Q: What does PBEsol give for InC4O2F2 (P-1)?
A: The cell volume per atom is 13.2 Å^3/atom.

Q: What does PET-MAD-S 1.6 (machine-learned potential) give for CaCu2SiSe3Te (Amm2) (Cm order with 41% unlike pairs)?
A: The cell volume per atom is 24.3 Å^3/atom.

Task: estimate the MACE-MPA-0 (machine-learned potential) result for Pb2ZrHfO6 (P4mm).
Answer: cell volume per atom 14.9 Å^3/atom

Q: What does HSE06 give for Sn3CuAg2 (R-3c)?
A: The cell volume per atom is 21.9 Å^3/atom.

Q: What does r2SCAN give for HgZn6Te7 (#160)?
A: The cell volume per atom is 29.5 Å^3/atom.

Q: What does B3LYP give for GeBi2S2Te2 (Pmm2) (at 2 GPa)?
A: The cell volume per atom is 31.2 Å^3/atom.

Task: estimate the rSCAN result for B11 TiAu (#129) ((001) plane strained biaxially by +1%).
Answer: cell volume per atom 17.0 Å^3/atom
As measured, unstrained TiAu (Pm-3m) has a volume of 17.23 Å³/atom (diffraction).

Q: What does EAM (force field) give for Co5Cu3 (#166)?
A: The cell volume per atom is 11.4 Å^3/atom.

Q: What does r2SCAN give for Ca2FeMoO6 (P4/mmm) (remark: doubtful)?
A: The cell volume per atom is 11.8 Å^3/atom.
In the lab, Ca2FeMoO6 (P21/c) shows a volume of 11.52 Å³/atom (diffraction).

Task: estimate the PBEsol result for Ta3CrAl2C2 (P3m1).
Answer: cell volume per atom 13.3 Å^3/atom

Task: estimate the PBEsol result for CdTiN2 (#33).
Answer: cell volume per atom 13.8 Å^3/atom

Task: estimate the r2SCAN result for Na3VTe4 (#217).
Answer: cell volume per atom 31.0 Å^3/atom

Task: estimate the PBEsol result for Mg2PbSnSe4 (#25).
Answer: cell volume per atom 24.1 Å^3/atom

Task: estimate the PBEsol result for Ni6InSb (P4/mmm).
Answer: cell volume per atom 12.4 Å^3/atom

Task: estimate the r2SCAN result for ordered CdAlSi0.5Ge0.5O4F (#5).
Answer: cell volume per atom 10.9 Å^3/atom

Q: What does HSE06 give for Tl2PbBr4 (#12)?
A: The cell volume per atom is 38.2 Å^3/atom.